DFT results

## GaSc3O6 in R-3, at 3 GPa
GGA-PBEsol results
calculated minimum direct energy gap: 4.368 eV

## rocksalt gallium(II) telluride
DFT-LDA results
V/N: 24 A^3/atom
measured: GaTe (C2/m): volume = 29.94 Å³/atom (diffraction)